First-principles data

With HSE06 hybrid DFT, we obtain for ZrSc₂Pt₃Pd₃In₃ (Imm2, no. 44) (+1% (100) biaxial strain) a computed band gap of 0.00 eV. Calculations on YCu₄In (F4̄3m, no. 216) with revTPSS yield a computed band gap of 0.00 eV. Calculations on CuGaSn (F4̄3m, no. 216) with HSE03 yield a computed band gap of 0.00 eV. Calculations on CsIrS₂ (P3̄m1, no. 164) with r2SCAN meta-GGA yield a computed band gap of 1.49 eV. With r2SCAN meta-GGA, we obtain for Zn5SSe2Te2 (I4mm) a computed band gap of 0.00 eV. With GGA-PBEsol, we obtain for YTeBr (P4/nmm, no. 129) a computed band gap of 0.56 eV. Calculations on Cs₄H₂ClBr (P2/m, no. 10) (pressure: 6 GPa) with HSE06 hybrid DFT yield a computed band gap of 3.89 eV. Calculations on InZr₃ (I4/mmm, no. 139) with HISS yield a computed band gap of 0.00 eV. With PBEsol+SOC, we obtain for half-Heusler ErPtBi a computed band gap of 0.00 eV. With HSE06 hybrid DFT, we obtain for Ca₄PBr₅ (C2/m, no. 12) a computed band gap of 3.00 eV. Calculations on BaMnSO (P2₁/m, no. 11) with GGA-PBEsol (remark: doubtful: it relaxed to a cell whose proportions differ from the given one's by over 8%) yield a computed band gap of 0.91 eV. With AK13, we obtain for ordered Ga₀.₇₅Al₀.₂₅P (P3m1, no. 156) a computed band gap of 2.44 eV. Calculations on Ag2CuGaF6 (C2/m) with HSE06 hybrid DFT yield a computed band gap of 2.77 eV. With HISS, we obtain for HfTiSi (P6̄2m, no. 189) a computed band gap of 0.00 eV. As measured, unstrained HfO2 (phase not stated) has a band gap of 5.65 eV (300 K). With revM06, we obtain for hafnium oxide (Pbcn, no. 60) (keeping the TiO₂ lattice) a computed band gap of 8.43 eV. Calculations on ordered Zr₁.₅Hf₀.₅N (Amm2, no. 38) with HSE06 hybrid DFT yield a computed band gap of 0.00 eV. Calculations on BaCu2O3 (Cmmm) with HSE06 hybrid DFT yield a computed band gap of 0.00 eV. Experimentally, PtO2 (P-3m1) has a band gap of 1.3 eV (film, optical). Calculations on β-platinum dioxide with HSE06 hybrid DFT yield a computed band gap of 2.00 eV. With DD-r²SCANH, we obtain for CsRb₂Au₃Sb₂ (R3̄m, no. 166) (keeping the CsRb₂Au₃As₂ lattice) a computed band gap of 1.65 eV. In experiments on SiSe2 (phase not stated), the band gap is 2.4 eV. With GW (G0W0 from HSE06), we obtain for silicon diselenide (Ibam, no. 72) a computed band gap of 3.81 eV. With HSE06 hybrid DFT, we obtain for ordered Mg₀.₅Cd₀.₅SnAs₂ (I4̄, no. 82) a computed band gap of 0.80 eV. Calculations on HgGa₄P₄Se (R3m, no. 160) (keeping the HgGa₄As₄Se lattice) with HSE06 hybrid DFT yield a computed band gap of 1.06 eV. With HISS+SOC, we obtain for MoZn₂Al (P4/mmm, no. 123) a computed band gap of 0.00 eV. Calculations on HfTiSi2O8 (I-4m2) with evGW0@r²SCAN yield a computed band gap of 5.23 eV. With r²SCAN-L, we obtain for Cu₂SiSe₃ (Imm2, no. 44) a computed band gap of 0.00 eV. Measurements on In0.8Ga0.2As (alloy, F-43m) find a band gap of 0.51 eV (film, 300 K, direct, epitaxial single crystal on (100) GaAs, n = 1e17 to 1e18 cm-3, electroreflectance). With vdW-DF3-opt2, we obtain for ordered In₀.₈Ga₀.₂As (Imm2, no. 44) a computed band gap of 0.00 eV. With DD-RSH-CAM+SOC, we obtain for ordered CdSn₀.₅Ge₀.₅P₂ (I4̄, no. 82) (+3.6% (100) biaxial strain) a computed band gap of 0.95 eV. With r2SCAN meta-GGA, we obtain for TiIrRuGe (I-4m2) (on the lattice of TiIrCoGe) a computed band gap of 0.00 eV. Calculations on ordered Rb₀.₅K₀.₅SbS₂ (C2, no. 5) with HSE06 hybrid DFT yield a computed band gap of 2.46 eV. Calculations on Sb₆GaP₄As₃ (R3m, no. 160) (keeping the In₆GaP₄As₃ lattice) with HISS yield a computed band gap of 0.00 eV. With PBEsol+D3, we obtain for lithium fluorosulfonate (C2/m, no. 12) (-0.75% (001) biaxial strain) a computed band gap of 6.18 eV. Calculations on TaRh₂ (Cmmm, no. 65) (ε_biax = +1.6% in the (001) plane, all other strains zero) with rVV10 yield a computed band gap of 0.00 eV.